DFT results

Task: estimate the MACE-MPA-0 (machine-learned potential) result for Pb4As2O [I4/mmm, tetragonal].
Answer: lowest zone-center optical phonon frequency (negative if imaginary) -150.7 cm⁻¹

Measurements on Ta2O5 (Pmmm) find a volume of 12.73 Å³/atom (diffraction).
Task: estimate the PET-MAD-S 1.6 (machine-learned potential) result for Ta2O5 [Pmmn].
Answer: mean atomic volume 13.8 Å^3/atom

Q: What does DFT-PBEsol give for a freestanding sheet of AgGaSSe (constrained to the InGaSSe lattice) (remark: doubtful)?
A: The vacuum work function is 4.93 eV.

Q: What does DFT-PBEsol give for ordered Hf0.25Zr0.25Ti0.5Se2 [Pmm2, orthorhombic]?
A: The mean atomic volume is 21.2 Å^3/atom.

Q: What does DFT-PBEsol give for HfVO4 [Pmmn, orthorhombic] (under an applied pressure of 8 GPa)?
A: The mean atomic volume is 9.6 Å^3/atom.

Q: What does DFT-PBEsol give for HgZnSe2 [P2] (on the lattice of HgZnS2)?
A: The mean nearest-neighbour distance is 2.427 angstrom and the Se-site bond distance averaged over the first neighbor shell is 2.490 angstrom.

Task: estimate the LAK result for L12 PdCu3 [Pm-3m].
Answer: enthalpy of formation -0.10 eV atom⁻¹

Task: estimate the DFT-PBEsol result for AlNiCu [P3m1, trigonal].
Answer: mean atomic volume 12.1 Å^3/atom

Task: estimate the DFT-PBE result for Hf3ZrO8 [Pmm2] (-0.8% biaxial strain in the (001) plane).
Answer: mean atomic volume 11.2 Å^3/atom

Task: estimate the DFT-PBEsol result for NbAs [Fm-3m, cubic].
Answer: near-Fermi-level density of states (DOS, window half-width ≈ 0.2 eV) 0.861 states/eV per atom and average electron speed at the Fermi level 5.466 10⁵ m/s

When SrTiO3 (perovskite) is measured, the band gap is 3.2 eV (approximate value).
Q: What does GW (G0W0@PBE) give for SrTiO3 [P4mm]?
A: The calculated VBM–CBM gap is 3.39 eV.

Q: What does DFT (LDA) give for IrPd3 [P-6m2] (on the lattice of IrRh3)?
A: The mean nearest-neighbour distance is 2.658 angstrom and the Pd-site bond length averaged over the 12 nearest neighbours is 2.670 angstrom.

Task: estimate the DFT (LDA) result for GeBiSbTe4 [R3m, rhombohedral] ((0001) in-plane biaxial strain of +1.6%) (remark: doubtful).
Answer: near-Fermi-level density of states (DOS, window half-width ≈ 0.2 eV) 0.209 states/eV per atom

Q: What does DFT-PBE give for ordered Hf0.5Ti0.5N [P4/mmm, tetragonal] ((001) in-plane biaxial strain of +2%)?
A: The mean atomic volume is 11.1 Å^3/atom.

In experiments on unstrained ZnSnO3 (R-3), the band gap is 3.7 eV (powder, optical absorption).
Q: What does HSE06@PBE give for ilmenite-type ZnSnO3 ((0001) in-plane biaxial strain of +1.5%)?
A: The calculated VBM–CBM gap is 3.05 eV.

Task: estimate the DFT-PBE result for Mg4Rh6Co3Pd [P63/mmc, hexagonal].
Answer: highest spin magnetic moment among all atomic sites 1.690 Bohr magnetons